{"formula": "cubic Al32O", "sg": "Pm-3m, #221", "case": "no spin", "xc": "r²SCAN", "cell volume per atom [A^3/atom]": 15.6}
{"formula": "orthorhombic NiLiPO4", "sg": "Pnma, #62", "xc": "r²SCAN+rVV10", "cell volume per atom [A^3/atom]": 9.6, "expt.": "volume 9.81 Å³/atom (diffraction)"}
{"formula": "tetragonal Ga2ZnGeN4", "sg": "I-42m, #121", "xc": "HSE06+D3", "cell volume per atom [A^3/atom]": 11.1}
{"formula": "tetragonal TiMgN2", "sg": "I41/amd, #141", "xc": "r²SCAN", "cell volume per atom [A^3/atom]": 9.7}
{"formula": "rhombohedral Au2Na6Cs", "sg": "R-3m, #166", "xc": "r²SCAN+rVV10", "cell volume per atom [A^3/atom]": 32.6}
{"formula": "orthorhombic InBiO4", "sg": "Cmmm, #65", "xc": "HSE", "cell volume per atom [A^3/atom]": 13.2}
{"formula": "rhombohedral Ag3NSeO3", "sg": "R3c, #161", "xc": "HSE", "cell volume per atom [A^3/atom]": 15.7}
{"formula": "Hf36Sn18GeP17", "sg": "P-3m1", "xc": "r²SCAN", "cell volume per atom [A^3/atom]": 20.6}
{"formula": "tetragonal Fe4Ti4Si7", "sg": "I4/mmm, #139", "xc": "r²SCAN", "cell volume per atom [A^3/atom]": 12.9}
{"formula": "orthorhombic Mo2Ta", "sg": "Fmmm, #69", "xc": "r²SCAN", "cell volume per atom [A^3/atom]": 16.3}
{"formula": "Y2InSe", "sg": "P63/mmc", "xc": "r²SCAN", "cell volume per atom [A^3/atom]": 26.9}
{"formula": "tetragonal InCuSiTe4", "sg": "I-4, #82", "xc": "HSE", "cell volume per atom [A^3/atom]": 31.9}
{"formula": "Mn2RhTi2S8", "sg": "C2/m", "xc": "r²SCAN", "cell volume per atom [A^3/atom]": 18.2}
{"formula": "triclinic RuBi5Ag18Se18", "sg": "P1, #1", "xc": "r²SCAN+rVV10", "cell volume per atom [A^3/atom]": 23.1}
{"formula": "trigonal TiZrS4", "sg": "P-3m1, #164", "xc": "HSE06+D3", "cell volume per atom [A^3/atom]": 19.6}
{"formula": "monoclinic AgSbS2", "sg": "C2/c, #15", "xc": "r²SCAN", "cell volume per atom [A^3/atom]": 24.3, "expt.": "volume 23.17 Å³/atom (diffraction)"}